First-principles data

Within r2SCAN meta-GGA, Y2Fe3Ir (P63/mmc) is found to have a Drude plasma energy ħΩ_p of 2.43 eV, an rms Fermi velocity ⟨v_F²⟩^(1/2) of 2.72 ×10⁵ m/s, a product of resistivity and mean free path of 27.1 ×10⁻¹⁶ Ω m², a lowest plasma frequency ωp of 2.02 eV, a maximum plasma energy ħω_p of 3.09 eV and a figure of merit ρλ along the optimal transport axis of 18.6 ×10⁻¹⁶ Ω m².
Within r²SCAN+U, Rb2PuO2Br4 (C2/m) is found to have a hull distance of 103 meV/atom and a mass density of 4.47 g/cm^3.
Within r2SCAN meta-GGA, K4MgZnSn2 (C2/m) is found to have an average QTAIM atomic volume of K of 26.4 Å³, an average QTAIM atomic volume of Mg of 18.7 Å³, an average QTAIM atomic volume of Zn of 37.2 Å³ and an average QTAIM atomic volume of Sn of 67.4 Å³.
Within r2SCAN meta-GGA, Ag2CuGeS4 (I-4) is found to have a worst-axis resistivity scaling figure of merit ρ0 × λ of 30.1 ×10⁻¹⁶ Ω m².
Within r²SCAN+rVV10 shifted to the HSE06 gap, CsSnIF2 (Pm) is found to have a refractive index nearly perpendicular to (100) at a wavelength of 589 nm of 1.76, a real part of the refractive index for E ∥ b at 589 nm of 1.79 and a principal refractive index at 589 nm (axis inclined 8° to c) of 2.24.
Within r²SCAN+U, FeP2O7 (Cc) is found to have an energy separation to the next valence band of the same spin of 0.00 eV.
Within r²SCAN+rVV10, Cs6VAs4 (P63mc) is found to have an electron occupation of the 5p subshell per cesium atom of 5.9, a cesium 5p band centre (filled states only, Fermi level at zero) of -9.59 eV, an electron occupation of the 3d subshell per vanadium atom of 3.8, a vanadium 3d band centre (filled states only, Fermi level at zero) of -1.45 eV, an electron occupation of the 4s subshell per arsenic atom of 1.8 and an arsenic 4s band centre (filled states only, Fermi level at zero) of -9.40 eV.
Within r2SCAN meta-GGA, Ca4Ir6O19 (I23) is found to have a rigidity modulus of 34.8 GPa, a Young's modulus of 93.0 GPa, a ν of 0.33, a mass density of 7.19 g/cm^3, a B of 93.2 GPa and an elastic anisotropy (universal index) of 1.7.
Tl2HgGeTe4 (I-42m) was studied in r²SCAN shifted to the HSE06 gap + spin-orbit coupling, where its refractive index for 589 nm light polarised normal to the c axis equals 3.81 and its refractive index for 589 nm light polarised parallel to the c-axis equals 4.55.
Within r2SCAN meta-GGA, La6Ru2IrAu (R3) is found to have a La–Ru nearest-neighbor distance of 2.80 angstrom, a La–Ir nearest-neighbor distance of 2.87 angstrom and a La–Au nearest-neighbor distance of 3.08 angstrom.
Rh2Zn5 (R-3m) was studied in r2SCAN meta-GGA, where its imaginary dielectric function ε2 (interband only) at 3 eV equals 11 and its imaginary dielectric function ε2 (interband only) at 5 eV equals 9.3.
Within r²SCAN+rVV10, Y6Ge3TeS2 (C2/m) is found to have an electron occupation of the 4d subshell per yttrium atom of 2.0, an electron occupation of the 4s subshell per germanium atom of 1.4, a germanium 4s band centre (filled states only, Fermi level at zero) of -7.83 eV, an electron occupation of the 4p subshell per germanium atom of 3.2, a germanium 4p band centre (filled states only, Fermi level at zero) of -1.38 eV and an electron occupation of the 5s subshell per tellurium atom of 1.6.
LaTiS3 (Pnma) was studied in HSE06 hybrid DFT, where its calculated smallest direct gap equals 1.25 eV.
Within r2SCAN meta-GGA, Zr3Mn8In (P3m1) is found to have a worst-axis resistivity scaling figure of merit ρ0 × λ of 48.6 ×10⁻¹⁶ Ω m².
Within r²SCAN+rVV10, Rb3USn2S6 (C2/m) is found to have a U–S nearest-neighbor distance of 2.65 angstrom, a Sn–S nearest-neighbor distance of 2.89 angstrom and a Rb–S nearest-neighbor distance of 3.26 angstrom.
K(H2S)(SH) (Cmc21) was studied in r²SCAN+rVV10 shifted to the HSE06 gap, where its static refractive index n(0) equals 1.83, its clamped-ion dielectric permittivity ε(∞) equals 3.34, its index of refraction at 589 nm equals 1.88, its optical anisotropy Δn in the long-wavelength limit equals 0.103, its birefringence at a wavelength of 589 nm equals 0.119 and its reciprocal dispersive power equals 24.
Tb2Ni2Zn (Immm) was studied in r2SCAN meta-GGA, where its volume-normalised absorption cross-section of a small spherical particle in water over 400–700 nm equals 15 μm²/μm³ and its volume-normalised absorption cross-section of a small spherical particle in water over 700–1350 nm equals 5.3 μm²/μm³.
A15 Ta3Ge was studied in r2SCAN meta-GGA, where its Ta 5d PDOS at EF (states/eV/Ta atom) equals 1.38, its Ge 4s PDOS at EF (states/eV/Ge atom) equals 0.031 and its Ge 4p PDOS at EF (states/eV/Ge atom) equals 0.20.
Within r2SCAN meta-GGA, Pd9Pt2Au (P4/mmm) is found to have a Pd 4d PDOS at EF (states/eV/Pd atom) of 1.56, a Pt 5d PDOS at EF (states/eV/Pt atom) of 1.80 and an Au 5d PDOS at EF (states/eV/Au atom) of 0.43.
LiAcO2 (Cmcm) was studied in r²SCAN shifted to the HSE06 gap, where its RI at 589 nm (along a) equals 2.04, its real part of the refractive index for E ∥ b at 589 nm equals 2.01 and its refractive index for 589 nm light polarised parallel to the c-axis equals 1.98.
Within r²SCAN+rVV10, C6H4Ag2N4 (P21/c) is found to have an incompressibility of 45 GPa.
Rb2MgHf2O6 (R-3) was studied in HSE06 hybrid DFT, where its calculated smallest direct gap equals 5.67 eV, its calculated fundamental gap including spin–orbit effects equals 5.61 eV and its calculated minimum direct band gap with spin-orbit coupling equals 5.61 eV.
Y11Co4Ga9 (Cmmm) was studied in r2SCAN meta-GGA, where its atomic volume equals 21.0 Å³/atom.
Within r²SCAN+U, LaCuNb2O7Cl (Pbam) is found to have a Nb–O nearest-neighbor distance of 1.77 angstrom, a Cu–O nearest-neighbor distance of 1.86 angstrom, a Cu–Cl nearest-neighbor distance of 2.38 angstrom and a La–O nearest-neighbor distance of 2.48 angstrom.
Within r2SCAN meta-GGA, SrGeO3 (strontium metagermanate) (P212121) is found to have an incompressibility of 59 GPa. Experiment gives SrGeO3 (Pm-3m) a bulk modulus of 203 GPa (powder, synchrotron X-ray diffraction at 22-55 GPa).
Cu3Ti4O12 (Im-3) was studied in HSE06 hybrid DFT, where its calculated band gap in one spin channel equals 2.61 eV.
HfCoZnAl (F-43m) was studied in r2SCAN meta-GGA, where its imaginary dielectric function ε2 (interband only) at 3 eV equals 19 and its imaginary dielectric function ε2 (interband only) at 5 eV equals 12.
ZrB12 (zirconium dodecaboride) (Fm-3m) was studied in r2SCAN meta-GGA, where its EFG Vzz (Zr) equals 0.00 ×10²¹ V/m², its EFG Vzz (B) equals 1.13 ×10²¹ V/m², its boron electric field gradient (EFG) asymmetry parameter equals 0.91, its magnitude of the B quadrupole coupling constant equals 1.11 MHz and its max. NQR freq. (B) equals 0.627 MHz.
Within r2SCAN meta-GGA, CaNiGeN (P4/nmm) is found to have a reflectance at 450 nm of 30 %, a reflectance at 550 nm of 39 %, a reflectance at 633 nm of 33 % and a reflectance at 650 nm of 33 %.
Within r²SCAN+rVV10, BaNbS4 (C2/c) is found to have a mass density of 3.94 g/cm^3.
Within r²SCAN+rVV10, MnSb2Se4 (C2/m) is found to have a hull distance of 0.0 meV/atom, an E_coh of 3.31 eV atom⁻¹, a mass density of 5.58 g/cm^3 and a formation energy with SOC of -0.467 eV atom⁻¹.
Within r²SCAN + spin-orbit coupling, V4MoSn (P4/mmm) is found to have a magnetocrystalline anisotropy coefficient of 0.63 MJ/m³ and a magneto-crystalline anisotropy energy E_MCA of 0.18 meV per magnetic atom.